Simulation summary

GaAlO₃ (112̄0) [R3c], film thickness 7.3 Å by PBE+D3(BJ) => ionization potential 7.03 eV
Sn₂SSeTe₂ [P3m1] by LDA (VWN) => density of states within about 0.4 eV of the Fermi level 0.410 states/eV per atom
Li₂TiF₆ [P4₂/mnm], neutral F vacancy (V_F) (site 1 of 2), 36-atom supercell by r2SCAN meta-GGA => net spin moment of the cell 1 μB, largest spin moment on one atom 0.429 μB
Nb₂WVO₈ (010) [Cmm2], film thickness 3.4 Å by revPBE (remark: not the ground state) => net magnetic moment 0.16 μB per atom
rutile-type SiO₂, neutral O vacancy (V_O), +1.2% biaxial (001) strain, 24-atom supercell, Si-rich conditions by SevenNet-0+D3(BJ) (machine-learned potential) => formation energy 3.19 eV
Pt3S2Se4 [P3m1], neutral S vacancy (site 1 of 2), 36-atom cell by r²SCAN+D3(BJ) => mean outward shift of the defect site's first shell of neighbours 0.089 Å, largest shift of a host atom 0.208 Å
AgP₂BiSe₆ [R3̄] by r²SCAN+D3(BJ) => volume 25.6 Å³ per atom [experimental value: volume = 25.30 Å³/atom (293 K, diffraction)]
CdSnSb₂ [R3m], substitutional In impurity at the Cd site (In_Cd), on 1 of 7 sublattice sites by MACE-MPA-0 (machine-learned potential) => substitution energy -0.07 eV
WSeTe [P3m1] by rev-vdW-DF2 => lattice constant a 3.416 Å, lattice constant c 27.20 Å
CuAu-ordered Ga₂AsSb, substitutional Te impurity at the Sb site (Te_Sb), on 1 of 8 sublattice sites by r2SCAN meta-GGA (remark: doubtful) => substitution energy 0.36 eV
YGaO3 [R3c] by SevenNet-0 (machine-learned potential) => transverse speed of sound in a polycrystal 3.249 km/s, elastic Debye temperature 475.2 K
GeTe, slab model of the (112̄0) surface, approximately 10 Å thick by RPBE => electron affinity 4.06 eV
MgZnSSe (112̄0) [R3m], film thickness 4.0 Å by r2SCAN meta-GGA => theoretical smallest direct gap 3.246 eV
PtTe (112̄0) [R3̄m], film thickness 4.0 Å by DFT (PBE) => work function 4.50 eV
SnC₃Si₁₂ [P3m1] by DFT (PBE) => theoretical band gap 0.00 eV
BiSb₃TeSe₅, nanosheet by PET-OMat-S+D3(BJ) (machine-learned potential) => formation energy -0.20 eV per atom
defect chalcopyrite CdGa2Se4 [I-4], neutral Ga vacancy (site 1 of 2), 35-atom cell by PBE0@PBE (remark: doubtful) => net spin moment of the cell 1 μB
MgCd₂S₃ (010) [Imm2], film thickness 18.4 Å by DFT (PBE) => electron affinity 4.41 eV
CoSn₂ (101) [I4/mcm], film thickness 10.2 Å by DFT (PBEsol) => surface energy 0.94 J/m²
A-type Y2O3 [P-3m1], (11-20) surface, 7.3 Å film by DFT (PBE) => electron affinity 1.65 eV [experimental value: Y2O3 (Ia-3): electron affinity = 1.84 eV]
tetragonal gamma-LiAlO₂ (001), film thickness 11.0 Å by PET-MAD-S 1.6 (machine-learned potential) => surface energy 1.83 J/m²
LaBiScAlO₆ [R3] by DFT (PBEsol) => energy of mixing from Bi2ScAlO6 and La2ScAlO6 in the R3 structure 8.660 meV/atom
CaSO₄ [P6₂22], neutral Ca vacancy (V_Ca), 36-site supercell, all Δμ = 0 relative to the elemental phases by DFT (PBEsol) => formation energy 11.25 eV
BaAgBi (112̄0) [P6₃/mmc], film thickness 4.9 Å by SevenNet-l3i5+D3(BJ) (machine-learned potential) => surface energy 0.72 J/m²